r2SCAN gives the (010) surface of LaBiO2Se (space group P21/m) (8.1 Å film) a calculated direct band gap of 2.650 eV. HSE06+D3 predicts that strontium bismuth oxide (SrBi2O4) (space group #166) has a calculated direct band gap of 3.850 eV and an orientationally averaged effective hole mass (harmonic average) of 1.109 m_e. HSE06 gives PbFCl-type BaFI (100) (t_film = 6.9 Å) a calculated direct band gap of 4.074 eV. HSEsol predicts that the (100) surface of GeSi3 (space group P-4m2) (9.7 Å film, hydrogen-capped) has a calculated direct band gap of 1.606 eV. HSE06 gives Cd3Hg2SeTe4 (100) (space group #44) (t_film = 4.6 Å) a calculated direct band gap of 2.188 eV. r²SCAN+SOC gives Sr2CaBN3 (110) (space group #123) (t_film = 5.2 Å) a calculated direct band gap of 1.443 eV. HSE06 gives La2TaN3O (100) (space group #71) (t_film = 4.0 Å) a calculated direct band gap of 2.196 eV. HSE06 gives Ga4NPAs2 (100) (space group #121) (t_film = 10.6 Å) a calculated direct band gap of 0.853 eV. TM gives cadmium tin zinc oxide (CdSnZnO3) (space group #11) a calculated direct band gap of 1.552 eV. HSE06+D3 predicts that a 2D form of SiAsS (space group #2) (2L) has a calculated direct band gap of 2.858 eV and an orientationally averaged effective hole mass (harmonic average) of 1.843 m_e. HSE06 gives ZrTi2SiO8 (space group Cmmm) a calculated direct band gap of 3.540 eV. HLE16 predicts that the (010) surface of ZnTiN2 (space group Pna21) (16.2 Å film) has a calculated direct band gap of 2.501 eV. HSE06 predicts that BiAsS3 (space group #62) has a calculated direct band gap of 1.475 eV. optB88-vdW predicts that TlHClBr (010) (space group #8) (t_film = 15.0 Å) has a calculated direct band gap of 3.542 eV. HSE06 predicts that the (100) surface of stannite CuZn2InS4 (space group I-42m) (13.6 Å film) has a calculated direct band gap of 2.381 eV. HSE06 predicts that the (001) surface of La3NPBi (space group P21/m) (9.3 Å film) has a calculated direct band gap of 0.178 eV. As measured, CdI2 (P63mc) has a smallest direct gap of 3.8 eV (at an unstated temperature, by optical reflectivity, on a single crystal). LDA predicts that a 2D form of cadmium diiodide (space group #164) (4L) has a calculated direct band gap of 2.399 eV. HISS predicts that gallium selenide (GaSe2) (space group #2) has a calculated direct band gap of 1.695 eV. HSE06 predicts that the (111) surface of K2GeF6 (space group Fm-3m) (14.2 Å film) has a calculated direct band gap of 8.704 eV. Experiment gives bulk HgS (cinnabar (alpha), P3121) a band gap of 2.1 eV (direct). EV93 predicts that the (100) surface of HgS (space group Pmmn) (8.4 Å film) has a calculated direct band gap of 1.146 eV. optB88-vdW gives a (010) slab of magnesium silver indium selenide (MgAgInSe3) (space group #8) (t_film = 4.2 Å) a calculated direct band gap of 1.928 eV. HISS predicts that a (111)-cut slab of ceric oxide (thickness ≈ 9 Å) has a calculated direct band gap of 4.328 eV. HSE12s predicts that a (110) slab of magnesium silver phosphide (MgAgP) (space group #216) (t_film = 6.4 Å) has a calculated direct band gap of 0.607 eV. HSE06 predicts that ScGeBiTe4 (space group R3m) has a calculated direct band gap of 1.210 eV. HISS predicts that molybdenum(VI) nitride trichloride (space group #2) has a calculated direct band gap of 3.207 eV. HSE06 gives GaAl4P2As3 (11-20) (space group #160) (t_film = 5.9 Å) a calculated direct band gap of 1.003 eV. HSE06 predicts that copper platinum bismuth sulfide (CuPtBiS3) (space group #19) has a calculated direct band gap of 1.448 eV. TASK gives gold niobium sulfide (AuNbS3) (space group #11) a calculated direct band gap of 0.598 eV. HSE06 predicts that ordered AlAs0.4Sb0.6 (010) (space group #8) (t_film = 4.2 Å) has a calculated direct band gap of 2.361 eV. evGW0@PBEsol gives Bi2STeI2 (space group #6) a calculated direct band gap of 2.283 eV. r2SCAN predicts that InAl3P2As2 (space group R3m) has a calculated direct band gap of 2.175 eV. HSE06 gives a (010) slab of cesium calcium cadmium sulfide (Cs2CaCd2S4) (space group #12) (t_film = 4.2 Å) a calculated direct band gap of 2.753 eV.